Computed values

Within HISS, LiGaSe2 in I-42d is found to have a calculated band gap of 3.70 eV. As measured, it has a band gap of 3.4 eV (powder, optical band gap).
Within hybrid DFT (HSE06), Y2ScInN4 in Pmmm is found to have a calculated band gap of 1.75 eV.
Within MS0, CuHf2V3 in R-3m, #166 (on the lattice of Hf2V3Pt) is found to have a calculated band gap of 0.00 eV.
Within hybrid DFT (HSE06), PbCd3Se2Te2 in Amm2 is found to have a calculated band gap of 1.57 eV.
Cu3Pd in Pmm2, #25 was studied in HISS, where its calculated band gap equals 0.00 eV. Measurements on Cu3Pd (Fm-3m) find a band gap of 0 eV (a metal, no gap).
CdCs2La2S6Zn in Amm2, #38 was studied in hybrid DFT (HSE06), where its calculated band gap equals 3.69 eV.
Within GW (G₀W₀@r2SCAN), orthorhombic perovskite strontium zirconate in Pnma, #62 (+2% biaxial strain in the (001) plane) is found to have a calculated band gap of 5.30 eV.
Within DFT (PBEsol), GaRu2Sc in Fm-3m, #225 is found to have a calculated band gap of 0.00 eV.
Mg2CdP2 in P3m1 was studied in WC, where its calculated band gap equals 0.75 eV.
HfSiO4 in I41/amd was studied in DD-PBE0, where its calculated band gap equals 8.02 eV. Experimentally, HfSiO4 (amorphous) has a band gap of 6.0 eV.
Within GW (G₀W₀@PBE), F2HK in P63/mmc, #194 is found to have a calculated band gap of 11.08 eV.
Within HSEsol+SOC, AsGe2PRu4Sr2 in Amm2, #38 (+2% biaxial strain in the (100) plane) is found to have a calculated band gap of 0.00 eV.
Within hybrid DFT (HSE06), ZnCd3S2Te2 in Fmm2 is found to have a calculated band gap of 1.40 eV.
Within r2SCANh, β-magnesium silicide is found to have a calculated band gap of 0.80 eV. Experimentally, it has a band gap of 0.77 eV (cubic).
Within SOGGA, Na4Ni5Pd in Cm, #8 is found to have a calculated band gap of 0.00 eV.
Al2As4Ga3P in R3m, #160 (on the lattice of In3Al2PAs4) was studied in LAK, where its calculated band gap equals 0.97 eV.